HSE06 hybrid DFT gives Zr3Pt3GeSi2 (space group Imm2) a ρ of 9.596 g/cc, an avg. NN distance r_NN of 2.622 Å, an a of 4.319 Å, a unit-cell parameter b of 12.96 Å, a cell parameter along the c axis of 6.109 Å and a mean interatomic distance between zirconium and its 4 nearest neighbouring atoms of 2.645 Å.
r2SCAN meta-GGA predicts that LaGa3 (space group Pmmn) has a ρ of 6.681 g/cc, an avg. NN distance r_NN of 2.825 Å, an a of 4.485 Å, a unit-cell parameter b of 6.372 Å, a cell parameter along the c axis of 6.055 Å and a mean distance between the Ga site and its first-shell neighbors of 2.959 Å.
DFT (PBEsol) predicts that LaTiPt2Ge2 (space group P-3m1) has a ρ of 10.70 g/cc, an avg. NN distance r_NN of 2.663 Å, an a of 4.309 Å, a cell parameter along the c axis of 6.972 Å and a mean bond length between the Ti site and its 12 nearest neighbours of 2.834 Å.
HSE06 hybrid DFT predicts that LuAuO2 (space group P63/mmc) has a ρ of 10.62 g/cc, an a of 3.473 Å and a mean bond length between the Lu site and its 6 nearest neighbours of 2.241 Å.
r2SCAN meta-GGA predicts that Cu2SiTe3 (space group Cm) has a ρ of 5.720 g/cc, an avg. NN distance r_NN of 2.537 Å and a mean interatomic distance between tellurium and its 4 nearest neighbouring atoms of 2.568 Å. In experiments on Cu2SiTe3 (cubic or tetragonal), the density is 5.47 g/cm³ (300 K).
r2SCAN meta-GGA predicts that InGa2AlN2P2 (space group Pm) has a ρ of 4.704 g/cc, an avg. NN distance r_NN of 2.108 Å, an a of 6.230 Å, a unit-cell parameter b of 3.549 Å, a cell parameter along the c axis of 6.237 Å and a conventional unit cell angle β of 108.1 °.
r2SCAN meta-GGA predicts that ZrTaSi (space group P4/nmm) has a ρ of 9.159 g/cc, an avg. NN distance r_NN of 2.744 Å, an a of 3.829 Å, a cell parameter along the c axis of 7.427 Å and a mean bond length between the Zr site and its 5 nearest neighbours of 2.814 Å.
r2SCAN meta-GGA predicts that Ti3Te (space group Cmcm) has a ρ of 6.088 g/cc, an avg. NN distance r_NN of 2.688 Å, an a of 3.526 Å, a unit-cell parameter b of 9.953 Å, a cell parameter along the c axis of 8.432 Å and a mean bond length between the Te site and its 9 nearest neighbours of 2.763 Å.
DFT (PBEsol) gives Sr2BiSb2 (space group Immm) a ρ of 6.432 g/cc, an avg. NN distance r_NN of 3.242 Å, an a of 4.541 Å, a unit-cell parameter b of 7.617 Å, a cell parameter along the c axis of 9.371 Å and a mean bond length between the Sr site and its 8 nearest neighbours of 3.450 Å.
DFT (PBEsol) predicts that rocksalt tin monosulfide has a ρ of 5.297 g/cc, an avg. NN distance r_NN of 2.870 Å, an a of 5.739 Å and a mean bond length between the S site and its 6 nearest neighbours of 2.870 Å. In experiments on it, a = 5.8 Å (diffraction). In experiments on SnS (orthorhombic, Pnma), the density is 5.22 g/cm³ (298 K).
r2SCAN meta-GGA predicts that CrIr3 (space group Pm-3m) ((110) plane strained biaxially by +0.75%) has a ρ of 18.72 g/cc, an avg. NN distance r_NN of 2.682 Å, a minimum first-shell distance around Cr of 2.682 Å, a longest Cr bond length in the first coordination shell of 2.711 Å and a strain along the (110) plane normal of -0.341 %.
r2SCAN meta-GGA gives ZrPt2Cu (space group I4/mmm) a ρ of 14.43 g/cc, an avg. NN distance r_NN of 2.797 Å, an a of 4.010 Å, a cell parameter along the c axis of 7.798 Å and a mean bond length between the Zr site and its 12 nearest neighbours of 2.810 Å.
r2SCAN meta-GGA gives LiHfIrSn (space group F-43m) a ρ of 12.48 g/cc, an avg. NN distance r_NN of 2.779 Å, an a of 6.417 Å and a mean bond length between the Sn site and its 8 nearest neighbours of 2.779 Å.
r2SCAN meta-GGA gives L12 PtPd3 (space group Pm-3m) (-3% biaxial strain in the (001) plane) a ρ of 14.51 g/cc, an avg. NN distance r_NN of 2.683 Å, a minimum first-shell distance around Pd of 2.683 Å, a longest Pd bond length in the first coordination shell of 2.789 Å and a strain along the (001) plane normal of 4.508 %.
r2SCAN meta-GGA gives La2YHf (space group Pmmm) a ρ of 7.213 g/cc, an avg. NN distance r_NN of 3.416 Å, an a of 3.590 Å, a unit-cell parameter b of 4.791 Å, a cell parameter along the c axis of 7.297 Å and a mean bond length between the Hf site and its 12 nearest neighbours of 3.489 Å.
DFT (PBEsol) predicts that Na2InPb (space group F-43m) has a ρ of 5.699 g/cc, an avg. NN distance r_NN of 3.266 Å, an a of 7.542 Å and a mean bond length between the In site and its 8 nearest neighbours of 3.266 Å.
r2SCAN meta-GGA predicts that CuAlCl4 (cuprous aluminum tetrachloride) (space group C2) has a ρ of 2.585 g/cc, an avg. NN distance r_NN of 2.183 Å and a mean interatomic distance between aluminum and its 4 nearest neighbouring atoms of 2.155 Å.
r2SCAN meta-GGA predicts that LaNi4Al (space group Cmmm) has a ρ of 7.574 g/cc, an avg. NN distance r_NN of 2.529 Å, an a of 5.153 Å, a unit-cell parameter b of 8.467 Å, a cell parameter along the c axis of 4.026 Å and a mean bond length between the Al site and its 8 nearest neighbours of 2.475 Å.
HSE06+D3 predicts that AgI (silver iodide) (space group P-3m1) has a ρ of 5.810 g/cc, an avg. NN distance r_NN of 2.866 Å, an a of 4.556 Å, a cell parameter along the c axis of 7.465 Å and a mean bond length between the Ag site and its 7 nearest neighbours of 3.001 Å. In experiments on AgI (β, wurtzite, P63mc), the density is 5.67 g/cm³.
r2SCAN meta-GGA predicts that BaPt3Si2 (space group P6/mmm) has a ρ of 11.59 g/cc, an avg. NN distance r_NN of 2.658 Å, an a of 5.950 Å, a cell parameter along the c axis of 3.641 Å and a mean bond length between the Si site and its 6 nearest neighbours of 2.503 Å.
r2SCAN meta-GGA gives Mg3YZn4 (space group P4/mmm) a ρ of 4.710 g/cc, an avg. NN distance r_NN of 2.865 Å, an a of 4.610 Å, a cell parameter along the c axis of 7.021 Å and a mean bond length between the Zn site and its 14 nearest neighbours of 3.089 Å.
r2SCAN meta-GGA predicts that TiZn5Sb (space group P4/mmm) has a ρ of 6.834 g/cc, an avg. NN distance r_NN of 2.741 Å, an a of 3.856 Å, a cell parameter along the c axis of 8.114 Å and a mean distance between the Zn site and its first-shell neighbors of 2.762 Å.
DFT (PBEsol) predicts that Sn3SSeTe (space group P3m1) has a ρ of 6.130 g/cc, an avg. NN distance r_NN of 2.958 Å, an a of 4.245 Å, a cell parameter along the c axis of 10.32 Å and a mean distance between the Sn site and its first-shell neighbors of 3.000 Å.
r2SCAN meta-GGA predicts that YCu3Zn2 (space group Cmmm) has a ρ of 7.435 g/cc, an avg. NN distance r_NN of 2.580 Å, an a of 5.095 Å, a unit-cell parameter b of 8.720 Å, a cell parameter along the c axis of 4.125 Å and a mean bond length between the Zn site and its 8 nearest neighbours of 2.538 Å.
DFT (PBEsol) predicts that Zr2Ni2Sn (space group Cmmm) has a ρ of 8.107 g/cc, an avg. NN distance r_NN of 2.560 Å, an a of 3.988 Å, a unit-cell parameter b of 13.07 Å, a cell parameter along the c axis of 3.290 Å and a mean bond length between the Ni site and its 9 nearest neighbours of 2.616 Å.
r2SCAN meta-GGA gives GaIn3BAs5 (space group Cm) a ρ of 5.562 g/cc, an avg. NN distance r_NN of 2.371 Å, an a of 13.50 Å, a unit-cell parameter b of 4.043 Å, a cell parameter along the c axis of 9.971 Å and a conventional unit cell angle β of 118.7 °.
r2SCAN meta-GGA gives Fe2P (diiron phosphide) (space group I4/mcm) a ρ of 7.022 g/cc, an avg. NN distance r_NN of 2.311 Å, an a of 5.298 Å, a cell parameter along the c axis of 4.809 Å and a mean bond length between the P site and its 10 nearest neighbours of 2.330 Å. Experimentally, Fe2P (P-62m) has a density of 6.85 g/cm³.
DFT (PBEsol) predicts that Bi4O4TeSe (space group Cmmm) has a ρ of 9.615 g/cc, an avg. NN distance r_NN of 2.527 Å, an a of 5.550 Å, a unit-cell parameter b of 12.40 Å, a cell parameter along the c axis of 5.551 Å and a mean interatomic distance between selenium and its 20 nearest neighbouring atoms of 3.587 Å.
HSE06 hybrid DFT gives LaYGeMoO8 (space group I-4) a ρ of 5.695 g/cc, an avg. NN distance r_NN of 1.880 Å, an a of 5.197 Å, a cell parameter along the c axis of 11.32 Å, a mean interatomic distance between lanthanum and its 8 nearest neighbouring atoms of 2.477 Å and a mean interatomic distance between yttrium and its 8 nearest neighbouring atoms of 2.392 Å.
DFT (PBEsol) gives Sr2IrRuFe2Pb4 (space group C222) a ρ of 10.15 g/cc, an avg. NN distance r_NN of 2.802 Å, an a of 5.990 Å, a unit-cell parameter b of 12.86 Å, a cell parameter along the c axis of 5.988 Å and a mean bond length between the Pb site and its 4 nearest neighbours of 2.664 Å.
DFT (PBEsol) gives HfNBr (hafnium nitride bromide) (space group P4/nmm) a ρ of 7.785 g/cc, an avg. NN distance r_NN of 2.435 Å, an a of 3.660 Å, a cell parameter along the c axis of 8.676 Å and a mean bond length between the Hf site and its 4 nearest neighbours of 2.086 Å.
r2SCAN meta-GGA predicts that ScZr4TaSi4 (space group P4/m) has a ρ of 6.413 g/cc, an avg. NN distance r_NN of 2.622 Å, an a of 6.957 Å, a cell parameter along the c axis of 3.761 Å and a mean bond length between the Ta site and its 4 nearest neighbours of 2.742 Å.